As measured, CsMn2P2 (I4/mmm) has a volume of 23.87 Å³/atom (diffraction).
Task: estimate the PBE result for CsMn2P2 (I4/mmm).
Answer: atomic volume 21.6 Å³ per atom

Task: estimate the BLYP result for O4RuV (Cmmm).
Answer: atomic volume 10.6 Å³ per atom

Q: What does SevenNet-l3i5 (machine-learned potential) give for O10PTaV2 (P4)?
A: The G_Hill is 20.49 GPa, the aggregate Young's modulus Y (VRH) is 49.23 GPa, the Poisson's ratio ν_H in the Hill approximation is 0.201, the polycrystalline longitudinal sound velocity is 3.566 km s⁻¹, the v_t (polycrystal) is 2.181 km s⁻¹ and the Debye temperature (elastic) is 304.6 K.

Task: estimate the PBE result for a free-standing 2D crystal of Hf3SSe5.
Answer: cell length a 6.491 Å, mean nearest-neighbour distance 2.627 Å, thickness between the outermost atoms 3.179 Å, shortest bond length from S to its first coordination sphere 2.551 Å and maximum first-shell bond length around sulfur 2.551 Å

Task: estimate the PBEsol result for Cu2CoSnSe4 (I-42m) (-1.2% biaxial strain in the (110) plane).
Answer: DOS within ~0.2 eV of E_F 0.516 states/eV per atom, spin polarisation of the electronic states near the Fermi level -37.47 %, highest spin magnetic moment among all atomic sites 1.725 μB, strain energy per atom 2.174 meV per atom and mean biaxial stress (tension positive) -1.144 GPa

As measured, unstrained SiC (19H, P3m1) has a = 3.08, c = 47.85 Å. As measured, unstrained SiC (phase not stated) has a density of 3.17 g/cm³ (293 K).
Task: estimate the PBE result for 19H-SiC (P3m1) (-1.2% biaxial strain in the (0001) plane).
Answer: cell length a 3.057 Å, cell length c 48.21 Å, density 3.242 g/cm3, mean nearest-neighbour distance 1.877 Å, shortest bond length from Si to its first coordination sphere 1.876 Å and maximum first-shell bond length around silicon 1.901 Å

Q: What does PBE give for ordered InP0.875As0.125 (Cm) ((010) biaxial strain, ε_∥ = -3%, ε_⊥ = 0)?
A: The average electron effective mass is 0.05 m_e.

Q: What does HSE06@PBE give for a free-standing 2D crystal of S4Se2Sn3 (both in-plane lattice constants changed by +1%)?
A: The computed minimum vertical band gap is 1.819 eV.

Q: What does HSE06@PBE give for cubic potassium hexachlorotellurate(IV)?
A: The computed minimum vertical band gap is 3.510 eV.

Task: estimate the PBEsol result for Ge3N8SiSn2 (C2/m).
Answer: shortest bond length from Si to its first coordination sphere 1.932 Å and maximum first-shell bond length around silicon 1.981 Å

Q: What does EAM (force field) give for Cu3MoTi2 (P3m1) (remark: doubtful: it relaxed to a cell whose proportions differ from the given one's by over 8%)?
A: The atomic volume is 15.2 Å³ per atom.

Q: What does PBEsol give for ordered Ga0.2Sc0.8N (I4/m)?
A: The orientationally averaged effective hole mass (harmonic average) is 0.390 m_e, the G_Hill is 142.3 GPa, the aggregate Young's modulus Y (VRH) is 348.7 GPa, the elastic tensor component C11 is 382.5 GPa and the elastic tensor component C12 is 132.0 GPa.

Task: estimate the MACE-MPA-0+D3(BJ) (machine-learned potential) result for ordered GaTe0.5Se0.5 (P-3m1) (under uniaxial strain of -3.6% in the [0001] direction).
Answer: atomic volume 26.4 Å³ per atom

Task: estimate the LDA result for a sheet of Sb2Te3 (-0.8% uniaxial strain along a shortest lattice vector).
Answer: lowest zone-center optical phonon frequency (negative if imaginary) 50.24 1/cm

Q: What does PBE+D3 give for AlAsBiIn (Pmm2)?
A: The atomic volume is 30.7 Å³ per atom.

Q: What does PET-OMat-S (machine-learned potential) give for Cd2Co3Ni3C2 (P-4m2)?
A: The elastic tensor component C44 is 59.76 GPa.

Task: estimate the r2SCAN result for K4PCl (R-3m) (remark: doubtful: the gap is so narrow that the bands may be crossed or inverted).
Answer: computed energy gap 0.13 eV

Q: What does PBEsol give for AuInSn (Cm)?
A: The DOS within ~0.2 eV of E_F is 0.323 states/eV per atom.

Q: What does PBEsol give for zirconium(IV) oxide (Pca2_1)?
A: The maximum first-shell bond length around zirconium is 2.250 Å.

Task: estimate the PBEsol result for CoAuSn8 (C222).
Answer: density 8.643 g/cm3, mean nearest-neighbour distance 2.686 Å and mean Co-site bond distance (CN = 8) 2.668 Å

Q: What does r2SCAN give for CuHgMnO4 (Cmcm)?
A: The highest spin magnetic moment among all atomic sites is 2.960 μB.

Q: What does PBEsol give for NaVS2 (C2/m) (+4.5% biaxial strain in the (001) plane)?
A: The maximum first-shell bond length around sulfur is 2.469 Å and the out-of-plane strain normal to (001) is -3.383 %.

Q: What does LDA give for ClMn2P (P3m1) (ferromagnetic)?
A: The net magnetic moment μ is 1.49 μB per atom.

Task: estimate the rSCAN result for AlAsGaP (Pmm2) (under uniaxial strain of -2.4% in the [010] direction).
Answer: orientationally averaged effective hole mass (harmonic average) 0.243 m_e, strain energy per atom 5.377 meV per atom and uniaxial stress σ (positive in tension) -3.340 GPa

Q: What does PBE give for rock-salt VN (Fm-3m)?
A: The DOS within ~0.2 eV of E_F is 0.850 states/eV per atom and the ⟨v_F⟩ is 4.275 10⁵ m/s.

Task: estimate the PET-OMat-S (machine-learned potential) result for Ca2MnO6V (P4/mmm).
Answer: lowest zone-center optical phonon frequency (negative if imaginary) -68.71 1/cm

Q: What does PBE give for cubic calcium ruthenium trioxide (Pm-3m) (remark: not the ground state; doubtful)?
A: The highest spin magnetic moment among all atomic sites is 1.149 μB.

Task: estimate the LDA result for ordered PbI0.25Cl1.75 (Pm) (remark: doubtful).
Answer: cell length c 9.052 Å and mean Pb-site bond distance (CN = 9) 3.105 Å

Task: estimate the HSE06 result for HfO4V (Pc).
Answer: net magnetic moment μ 0.17 μB per atom

Q: What does SevenNet-0 (machine-learned potential) give for LaNaO6Zr2 (Pmm2)?
A: The atomic volume is 14.6 Å³ per atom.

Task: estimate the PBE result for Mg2S3SeZn2 (P1) (P1 configuration, 67% heteroatomic pairs) (remark: doubtful: it relaxed to a cell whose proportions differ from the given one's by over 8%).
Answer: atomic volume 22.4 Å³ per atom

Task: estimate the PET-OMAD-S (machine-learned potential) result for Cd4SeSnTe4 (R3m).
Answer: E_f -0.31 eV per atom